Simulation summary

compound	symmetry	theory	remark	result	measured
Sr3VO4F	I4/mcm, #140	DFT (PBE)	-	maximum local magnetic moment 1.27 Bohr magnetons; μ_0M_s 0.17 T; absolute DOS spin polarization at EF 100 %; magnetic energy difference ΔE = E_other − EFM (lowest-energy other order) 8 meV per magnetic atom	-
SrFe3O4	Pm-3n, #223	r2SCAN+U	the magnetic order is undecided	maximum local magnetic moment 3.45 Bohr magnetons; μ_0M_s 0.00 T	-
SrCoTeO6	P312, #149	r2SCAN+U	the magnetic order is undecided	maximum local magnetic moment 0.94 Bohr magnetons; μ_0M_s 0.00 T; magnetic energy difference ΔE = E_other − EFM (lowest-energy other order) 0.0 meV per magnetic atom	-
TlFeS2	I-42d, #122	r2SCAN meta-GGA	-	maximum local magnetic moment 3.34 Bohr magnetons; μ_0M_s 0.00 T; magnetic energy difference ΔE = E_other − EFM (lowest-energy other order) -554.1 meV per magnetic atom	TlFeS2 (C2/m): ordered moment 1.85 μB (powder, for Fe, neutron diffraction)
Hf2MnCo3	R-3m, #166	DFT (PBE)	-	maximum local magnetic moment 2.15 Bohr magnetons; μ_0M_s 0.48 T; absolute DOS spin polarization at EF 1 %; magnetic energy difference ΔE = E_other − EFM (lowest-energy other order) 2 meV per magnetic atom	-
ZrIBr	R-3	r2SCAN+rVV10	-	maximum local magnetic moment 0.24 Bohr magnetons; μ_0M_s 0.00 T; magnetic energy difference ΔE = E_other − EFM (lowest-energy other order) -7 meV per magnetic atom	-
Li4Ru7As6	Im-3m, #229	DFT (PBE)	-	maximum local magnetic moment 0.62 Bohr magnetons; μ_0M_s 0.19 T; absolute DOS spin polarization at EF 23 %; magnetic energy difference ΔE = E_other − EFM (lowest-energy other order) 22 meV per magnetic atom	-
Ag3O4	P21/c	r2SCAN meta-GGA	the magnetic order is undecided	maximum local magnetic moment 0.12 Bohr magnetons; μ_0M_s 0.08 T; absolute DOS spin polarization at EF 19 %; magnetic energy difference ΔE = E_other − EFM (lowest-energy other order) 3 meV per magnetic atom	-
Tl3Cu8S7	Pmm2, #25	r2SCAN meta-GGA	the magnetic order is undecided	maximum local magnetic moment 0.08 Bohr magnetons; μ_0M_s 0.01 T; absolute DOS spin polarization at EF 6 %; magnetic energy difference ΔE = E_other − EFM (lowest-energy other order) 1 meV per magnetic atom	-
GdTiSi	P4/nmm, #129	DFT (PBE)	-	maximum local magnetic moment 7.14 Bohr magnetons; μ_0M_s 1.31 T; absolute DOS spin polarization at EF 28 %	-
BaFe(SO4)2	C2/m, #12	r2SCAN+U	-	maximum local magnetic moment 3.46 Bohr magnetons; μ_0M_s 0.00 T; magnetic energy difference ΔE = E_other − EFM (lowest-energy other order) -1 meV per magnetic atom	-
Cs2FeO(PO4)	Cc	r2SCAN+U	-	maximum local magnetic moment 3.68 Bohr magnetons; μ_0M_s 0.00 T; magnetic energy difference ΔE = E_other − EFM (lowest-energy other order) -208 meV per magnetic atom	-
Sr2VO3Cl	P4/nmm, #129	r2SCAN+rVV10	-	maximum local magnetic moment 1.45 Bohr magnetons; μ_0M_s 0.00 T; absolute DOS spin polarization at EF 0.0 %; magnetic energy difference ΔE = E_other − EFM (lowest-energy other order) -1 meV per magnetic atom	-
Ba3BiFe2O9	Pnnm, #58	r2SCAN+U	the magnetic order is undecided	maximum local magnetic moment 3.84 Bohr magnetons; μ_0M_s 0.05 T; absolute DOS spin polarization at EF 85 %	-
cobalt difluoride (CoF2)	C2/m, #12	r2SCAN+U	the magnetic order is undecided	maximum local magnetic moment 2.66 Bohr magnetons; μ_0M_s 0.59 T; magnetic energy difference ΔE = E_other − EFM (lowest-energy other order) -10 meV per magnetic atom	CoF2 (P42/mnm): ordered moment 2.57 μB (for Co, at a low temperature)
europium(II) carbonate (EuCO3)	Pnma, #62	r2SCAN meta-GGA	-	maximum local magnetic moment 6.77 Bohr magnetons; μ_0M_s 1.28 T; magnetic energy difference ΔE = E_other − EFM (lowest-energy other order) 3 meV per magnetic atom	-